First-principles data

At the vdW-DF-cx level, CuPtAl2 (space group Cmmm) shows an atomic volume of 13.8 Å³ per atom.
At the DFT (PBEsol) level, NbSe2 (niobium diselenide) (space group #136) (at 2.5 GPa) shows an atomic volume of 22.2 Å³ per atom. In experiments on NbSe2 (P-6m2) at ambient pressure, the volume is 22.24 Å³/atom (diffraction).
At the SevenNet-0 (machine-learned potential) level, TaSi (space group #62) shows an atomic volume of 15.4 Å³ per atom.
According to HSE06 hybrid DFT, B2NP (space group P-4m2) has an atomic volume of 8.5 Å³ per atom.
According to r2SCAN+SOC, γ-TaNO (+1.2% biaxial strain in the (100) plane) has an atomic volume of 13.6 Å³ per atom. As measured, unstrained TaNO (C2/m) has a volume of 13.51 Å³/atom (diffraction).
At the PET-OMAD-S (machine-learned potential) level, NaSbN2 (space group #166) shows an atomic volume of 12.6 Å³ per atom.
According to EAM (force field), AuPt5 (space group #123) (+2.4% biaxial strain in the (001) plane) has an atomic volume of 16.2 Å³ per atom.
According to DFT (PBEsol), ordered InP0.8Sb0.2 (space group #119) has an atomic volume of 27.1 Å³ per atom.
According to PET-OMAD-S+D3(BJ) (machine-learned potential), AlNa3P2 (space group #72) has an atomic volume of 20.4 Å³ per atom. Measurements on AlNa3P2 (Ibam) find a volume of 22.63 Å³/atom (diffraction).
According to r2SCAN meta-GGA, GaAlCu2I8 (space group #5) has an atomic volume of 37.9 Å³ per atom.
According to DFT (PBEsol), Pt2InSi2 (space group #12) has an atomic volume of 16.9 Å³ per atom.
At the rVV10 level, TaHf3Se6Te2 (space group #10) shows an atomic volume of 26.4 Å³ per atom.